evGW0@r²SCAN gives MgZn5Se2Te4 (P3m1, #156) a calculated minimum direct band gap of 2.145 eV.
Measurements on YTaO4 (P2/c) find an optical gap of 5.1 eV (at an unstated temperature, from absorption and luminescence, on a powder). GLLB-SC predicts that M'-YTaO4 (P2/c) has a calculated E_gap of 6.8 eV.
DD-r²SCANH gives C4H12Si (Pnma, #62) (at 2 GPa) a calculated minimum direct band gap of 9.716 eV.
rev-vdW-DF2+SOC gives Mo3VS8 (P-6m2) (at 4.5 GPa) a calculated E_gap of 0.0 eV.
DFT-r2SCAN predicts that Cu6SiO8 (Fm-3m, #225) (at 6 GPa) has an average volume per atom of 12 Å3/atom.
GAM gives Ir5Pt (P4/mmm, #123) an electronic DOS in a window of about ±0.2 eV centered on the Fermi energy of 1.151 states/eV per atom.
DFT-r2SCAN gives Sc4IrAg2Zn (R-3m, #166) (at 8 GPa) an electronic DOS in a window of about ±0.2 eV centered on the Fermi energy of 0.616 states/eV per atom.
MACE-MPA-0 (machine-learned potential) gives Pd3Co5 (Pmm2, #25) (remark: without LO-TO splitting) a highest Γ-point phonon frequency of 244 cm-1.
r²SCAN+rVV10 gives HfTaSeTe3 (Pm, #6) (+2% biaxial strain in the (001) plane, other dimensions held) an electronic DOS in a window of about ±0.2 eV centered on the Fermi energy of 0.457 states/eV per atom, a strain energy of 7.711 meV per atom and a mean biaxial stress (tension positive) of 2.110 GPa.
DFT-PBEsol predicts that Ca2GeSe4 (Cmmm, #65) has a compression modulus of 39 GPa.
DFT-PBEsol predicts that CoP2 (Pa-3, #205) (remark: without LO-TO splitting) has a highest Γ-point phonon frequency of 415 cm-1.
DFT-r2SCAN gives WNi7 (P-6m2, #187) (+3% uniaxial strain along [1-100]) a mean transverse strain ε_trans of -0.891 %.
DFT-r2SCAN predicts that W3MoO12 (Cm, #8) has a calculated E_gap of 1.5 eV.
PET-MAD-S 1.6 (machine-learned potential) predicts that CaYAu2Ga4 (Amm2, #38) has a G_Hill of 45.88 GPa, a Young's modulus (Voigt–Reuss–Hill average) of 116.3 GPa, a Poisson's ratio (Hill) of 0.268, a longitudinal sound velocity v_l (polycrystalline) of 4.094 km s⁻¹, a v_t (polycrystal) of 2.305 km s⁻¹ and a Debye temperature derived from elastic moduli of 284.8 K.
MACE-MPA-0 (machine-learned potential) gives Ta3WAs4 (P-1, #2) a v_t (polycrystal) of 2.503 km s⁻¹ and a Debye temperature derived from elastic moduli of 323.2 K.
DFT-PBEsol gives Zr6Ge2N (P-31m, #162) an electronic DOS in a window of about ±0.2 eV centered on the Fermi energy of 0.789 states/eV per atom.